Simulation summary

TaPt3 (P63/mmc) / GGA-PBE / net spin moment: 0.00 μB per atom
LaCuMgTe3 (Cmcm) / r²SCAN+rVV10 / formation energy per atom: -1.12 eV per atom
LaZnBiSb (P4/nmm, tetragonal) / r²SCAN / atomic volume: 27.5 A^3/atom
KMo2F6 (I-4m2) / r²SCAN+U / net spin moment: 0.11 μB per atom
Ta4Fe5Si3 (Amm2), no spin / GGA-PBE / D_calc: 11.57 g/cm^3 / cohesive energy (E_coh): 6.36 eV per atom / N(EF): 1.69 per eV per atom
ZrMnFe (Imma) / r²SCAN / highest magnetic moment on any atom: 2.85 μB / volume magnetization μ0M: 0.92 T / spin polarization ratio at the Fermi energy (absolute value): 20 % / energy change from FM to the most stable non-FM ordering: 21 meV per magnetic atom
Rb3Mg2PbBi3 (P2/c, monoclinic) / r²SCAN+rVV10 / D_calc: 5.60 g/cm^3 / cohesive energy (E_coh): 2.37 eV per atom
As2SO4F4 (P-4, tetragonal) / r²SCAN+rVV10 / theoretical band gap Eg: 5.14 eV
U3CS2 (P-3m1) / r²SCAN (remark: the magnetic order is undecided) / net spin moment: 0.00 μB per atom
Na4Al3Si3O12(O2) (P1, triclinic) / r²SCAN (remark: the magnetic order is undecided) / highest magnetic moment on any atom: 0.33 μB / volume magnetization μ0M: 0.03 T
LaSbSe (Pnma, orthorhombic) / vdW-DF3-opt2 / D_calc: 6.64 g/cm^3 / energy above the convex hull of competing phases: 125 meV per atom
NaBaScP2 (I-4m2, tetragonal) / HSEsol / atomic volume: 24.9 A^3/atom
Y2O2BrCl (R3m, rhombohedral) / r²SCAN / net spin moment: 0.00 μB per atom
cubic PbHfO3 (Pm-3m) / DD-r²SCANH with spin-orbit coupling / theoretical band gap Eg: 3.56 eV [experiment: PbHfO3 (perovskite, Pbam): band gap = 3.4 eV (optical measurement)]
NiBe5 (F-43m, cubic), NSP calculation / r²SCAN / atomic volume: 8.1 A^3/atom
YNi3ZnB (P6/mmm, hexagonal) / r²SCAN / atomic volume: 12.7 A^3/atom